First-principles data

Mo3RuCN in Imm2, -0.5% uniaxial strain along [100] by DFT-r2SCAN → a 4.145 Å, cell length b 4.185 Å, c 8.298 Å, crystal density 9.573 g/cm3, average nearest-neighbor distance 2.089 Å, shortest Ru nearest-neighbour distance 2.089 Å
orthorhombic BaIr in #63 by DFT-HSE06 (remark: doubtful: it includes the strain energy of another functional's geometry) → heat of formation -0.24 eV atom⁻¹
tetragonal Hf$_2$MoPt in #123 by DFT-HSE06 → V/N 18.1 Å^3/atom
WNbV2C3 in R3m by MACE-MPA-0 (machine-learned potential) (remark: without LO-TO splitting) → top zone-centre optical mode 590 cm^-1
monoclinic Rb$_2$AsSiH in #11 by TPSS → harmonic average of the effective mass of holes over crystal directions 0.561 m_0
trigonal TlPtBiO$_6$ in #149, under biaxial strain of +1.6% in the (10$\bar{1}$0) plane, other dimensions fixed by DFT-r2SCAN → average nearest-neighbor distance 2.060 Å, shortest Bi nearest-neighbour distance 2.144 Å, maximum first-shell Bi–neighbour separation r$_{max}$ 2.154 Å
rhombohedral CdAlAsTe in #160, cell parameters taken from CdAlSbTe by DFT-r2SCAN → shear modulus (VRH average) 22.72 GPa, Young's modulus (Voigt–Reuss–Hill average) 54.09 GPa, elastic tensor component C$_{11}$ 56.88 GPa, elastic tensor component C$_{12}$ 11.64 GPa, elastic tensor component C$_{13}$ 12.27 GPa
tetragonal MgZr$_2$ScRu$_2$ in #123 by DFT-PBEsol → calculated bandgap 0.00 eV
hexagonal LaF$_3$ in #194, +2% axial strain in the [0001] direction by QSGW → calculated bandgap 12.80 eV; vs experimental value: unstrained LaF3 (P-3c1): optical gap 10.1 eV (295 K, synchrotron VUV absorption edge)
monoclinic Tl$_2$SnF$_2$Cl$_4$ in #12 by DFT-HSE06 → calculated bandgap 3.94 eV
orthorhombic LiMgLa$_2$Ru$_2$Si$_4$ in #21 by PET-OMat-S (machine-learned potential) → shear modulus (VRH average) 45.36 GPa, Young's modulus (Voigt–Reuss–Hill average) 117.4 GPa, ν$_H$ 0.294, polycrystalline P-wave velocity 5.271 km/s, transverse wave speed c$_T$ in a polycrystalline solid 2.845 km/s, Debye temperature (elastic) 357.6 K
orthorhombic AuGe$_4$ in #68, under biaxial strain of +2.4% in the (010) plane, other dimensions fixed by DFT-r2SCAN → average nearest-neighbor distance 2.666 Å, shortest Ge nearest-neighbour distance 2.654 Å, maximum first-shell Ge–neighbour separation r$_{max}$ 2.760 Å